| compound | space group | system | measured | functional | remark | result |
|---|---|---|---|---|---|---|
| BaSrF4 | Pmn21 | - | - | HSE06@PBE | - | theoretical band gap 8.9 eV |
| TiSnSSe3 | Pm | sheet, 3 layers | - | DFT (PBE) | - | work function 5.7 eV |
| B2 LiAg | - | - | - | PET-OMat-S (machine-learned potential) | - | highest zone-centre vibration of the computed cell 325.3 cm⁻¹ |
| tetragonal Y2BiO2 | I4/mmm | substitutional F impurity at the O site, 1 in every 10, with -0.75% equibiaxial strain parallel to (001) in the ordered crystal's frame | - | r2SCAN meta-GGA | - | substitution energy -0.1 eV |
| FeTi2S4 | C2/m | (001) surface, 15.0 Å film | - | DFT-LDA | doubtful | work function 5.2 eV |
| Zn5Se3Te2 | Imm2 | - | - | DFT (PBEsol) | - | lowest optical phonon at the zone centre (negative if imaginary) 50.71 cm⁻¹ |
| tetragonal KCdSb(100) slab | P4/nmm | 4.8 Å slab | - | r2SCAN meta-GGA | - | surface energy 0.4 J/m² |
| monoclinic NaInW2O8 | P2 | neutral O vacancy (site 3 of 4), 24-atom cell, chemical potentials of the pure elements | - | DFT (PBE) | doubtful: it includes the strain energy of another functional's geometry | formation energy 3.7 eV |
| rhombohedral Au5Sb | R32 | substitutional P impurity at the Sb site, on 1 of 4 sublattice sites | - | DFT (PBEsol) | - | density of states within about 0.4 eV of the Fermi level 0.312 states/eV per atom |
| trigonal TiCoNi2Al2(11-20) slab | P3m1 | 6.2 Å slab | - | SevenNet-0 (machine-learned potential) | - | surface energy 1.5 J/m² |
| cubic Na3SbS4 | - | - | Na3SbS4 (P-421c): volume = 23.39 Å³/atom (diffraction) | PBE+D4 | - | volume 23 Å³ per atom |
| tetragonal Sc2AlN3 | I4/mmm | - | - | MACE-MPA-0 (machine-learned potential) | - | shear modulus (Hill average) 141.1 GPa; Young's modulus (Hill average) 344.4 GPa; elastic constant C11 392.0 GPa; elastic constant C12 62.09 GPa; elastic constant C13 144.5 GPa; elastic constant C33 365.4 GPa |
| fluorite-type SrCl2 | Fm-3m | (111) surface, 16.0 Å film | bulk SrCl2 (Fm-3m): band gap = 7.5 eV | PW91 | - | theoretical band gap 5.3 eV |
| monoclinic HfTiGe2Si2(100) slab | C2 | 8.8 Å slab | - | DFT (PBEsol) | - | work function 4.0 eV |
| monoclinic SnSi5 | P2_1/m | - | - | GFN1-xTB (tight binding) | - | transverse speed of sound in a polycrystal 3.560 km/s; elastic Debye temperature 414.1 K |
| Co2FeAl | Fm-3m | (110) surface, 4.0 Å film | - | DFT (PBEsol) | - | mean distance to the nearest neighbour 2.357 Å; distance between the film's outermost nuclei 2.349 Å; shortest distance between two atoms 2.317 Å |